Computed values

Within PBEsol, triclinic Mg4O8TiZr (space group P-1) (remark: doubtful) is found to have an electron effective mass m* of 3.06 m0.
Within rev-vdW-DF2, Sc2Sb2Se3Te3 (space group Pm) is found to have a volume of 28.2 Å3/atom.
hexagonal Cs3Bi (caesium bismuthide) (space group P63/mmc) (on the lattice of Fr3Bi) was studied in HSE06, where its calculated VBM–CBM gap equals 0.21 eV. Measurements on unstrained Cs3Bi (phase not stated) find a band gap of 0.5 eV.
Within r2SCAN, rhombohedral Si4Zr5 (space group R-3m) is found to have a density of 5.168 g/cm3, an avg. NN distance rNN of 2.659 Å, an a-axis length of 3.961 Å, a c of 40.32 Å and a ⟨dNN⟩ (Si site, 6-fold coordination) of 2.693 Å. In experiments on Si4Zr5 (P41212), the density is 5.682 g/cm³ (X-ray).
Within rVV10, monoclinic C4H16Cl4FeN2 (space group P21/c) (at 1.5 GPa) is found to have a volume of 10.1 Å3/atom. When C4H16Cl4FeN2 (P21/c) at ambient pressure is measured, the volume is 11.92 Å³/atom (173 K, diffraction).
Within r2SCAN, tetragonal HfNiO6Sr2 (space group P4/mmm) (-1.5% biaxial strain in the (110) plane) is found to have a (110) out-of-plane strain of 1.093 %.
orthorhombic Ca2HgPt2 (space group Immm) was studied in HSE06, where its volume equals 22.5 Å3/atom.
Mn2RuIn (space group F-43m) was studied in LDA, where its net spin moment equals 0.27 μ_B/atom.
Within r2SCAN, BaAl2TiO6 (space group P4/mmm) (on the lattice of BaAl2HfO6) is found to have an electron effective mass m* of 1.06 m0.
Within LDA, cubic AgSn (space group Pm-3m) is found to have a formation enthalpy of 0.16 eV per atom.
monoclinic AgCu3Si2Te8Zn2 (space group C2) (-0.5% biaxial strain in the (010) plane) was studied in HSE06, where its calculated direct band gap equals 1.029 eV and its median photon energy of the optical transitions equals 4.472 eV.
Within r2SCAN, rhombohedral LiSe2Sm (space group R-3m) is found to have a calculated VBM–CBM gap of 0.00 eV.